According to r²SCAN, Sr2NF in R-3m has a GH of 38.11 GPa, a VRH-averaged elastic modulus E of 94.63 GPa, an elastic stiffness constant C11 of 131.0 GPa, an elastic stiffness constant C12 of 35.92 GPa and an elastic stiffness constant C13 of 34.23 GPa.
At the HSE06 level, Ga3AlPAs3 in P3m1 (-2% biaxial strain in the (0001) plane) shows a calculated band gap Eg of 1.70 eV.
At the r²SCAN level, SrAlF6 in Fm-3m shows a density of states within about 0.2 eV of the Fermi energy of 1.672 states/eV per atom.
Experimentally, unstrained NiO (Fm-3m) has a volume of 9.08 Å³/atom (diffraction). According to r²SCANh, NiO in R-3m (-2% uniaxial strain along [1-100]) has a V/N of 8.9 Å³/atom.
According to r²SCAN, ZrHfAlC in P-3m1 (on the lattice of ZrNbAlC) (remark: doubtful) has an EPC constant λ of 0.250.
At the TASK level, NaLuO2 in P63/mmc shows a calculated minimum direct band gap of 6.006 eV.
At the HSE06 level, NbInSn in Cmcm (on the lattice of ZrInSn) shows a density of states within about 0.2 eV of the Fermi energy of 0.269 states/eV per atom.
At the r²SCAN level, Cu2Al2S3Te in C2 (+1.5% biaxial strain in the (100) plane) shows a static εr of 8.9.
According to PBEsol+SOC, Sr2LaCu in P4mm has a calculated band gap Eg of 0.00 eV.
At the rVV10 level, C2INO in P-1 (remark: without LO-TO splitting) shows a highest optical phonon frequency at Γ of 2189 cm^-1.
Experiment gives unstrained NbRu2Al (Fm-3m) a volume of 14.43 Å³/atom (diffraction). According to rev-vdW-DF2, NbRu2Al in Fm-3m (+1% biaxial strain in the (001) plane) has a V/N of 14.8 Å³/atom.
As measured, Ga2O3 (β, C2/m) has a thermal conductivity of 0.2 W/(cm K) and a thermal conductivity of 21 W/(m K). At the r²SCAN level, Ga2O3 in P63/mmc shows a lowest Γ-point phonon frequency excluding acoustic modes (imaginary reported as negative) of 94.77 cm^-1, a lattice thermal conductivity (κxx + κyy + κzz)/3 at 300 K of 6.403 W/(m K), a lattice thermal conductivity perpendicular to the c axis at 300 K of 6.270 W/(m K), a c-axis lattice thermal conductivity at 300 K of 6.668 W/(m K) and an orientation-averaged phonon thermal conductivity at 300 K for isotopically pure material of 6.431 W/(m K).
According to r²SCAN+rVV10, W2NiAl3 in R-3m has a density of states within about 0.2 eV of the Fermi energy of 0.395 states/eV per atom.
According to HSE06, B19 TiPd in Pmma (+1.2% biaxial strain in the (100) plane) has a lowest Γ-point phonon frequency excluding acoustic modes (imaginary reported as negative) of 78.84 cm^-1.
At the WC level, MgV2Rh3 in P4/mmm shows a net spin moment of 0.00 μ_B/atom.
According to PBEsol, Al2ScPd3 in P4/mmm has an elastic stiffness constant C33 of 240.7 GPa, an elastic stiffness constant C44 of 71.35 GPa, an isotropically averaged Drude plasma energy of 5.753 eV, an ab-plane unscreened plasma frequency of 6.302 eV, a c-axis Drude plasma frequency of 4.457 eV and a directionally averaged resistivity–mean free path product of 10.57 10⁻¹⁶ Ω m².
According to PBEsol, CuMgPtSb in F-43m has a V/N of 16.7 Å³/atom.
According to r²SCAN, NaIn3P2Te2 in P-4m2 has an electron band mass of 0.12 m0.
At the r²SCAN level, SnGeSi4 in P3m1 (-1.6% uniaxial strain along [0001]) shows a V/N of 22.5 Å³/atom.
According to HSE06, Zr2PtPdAl2 in P-6m2 (on the lattice of Zr2PtPdGa2) has a calculated band gap Eg of 0.00 eV.
At the r²SCAN+D4 level, wurtzite ZnO in P63mc (-2.25% biaxial strain in the (10-10) plane, other dimensions held) shows an E(ε) − E(0) of 12.83 meV/atom and an average in-plane stress (tensile positive) of -8.134 GPa.
According to AFQMC, MgAlPSe in R3m has an energy of cohesion of 3.871 eV per atom.
At the HSE06 level, Al8As7Sb in P-4m2 shows a calculated minimum direct band gap of 1.738 eV.
At the r²SCAN level, Ni2Ag2Zn in I4/mmm shows a density of states within about 0.2 eV of the Fermi energy of 0.378 states/eV per atom.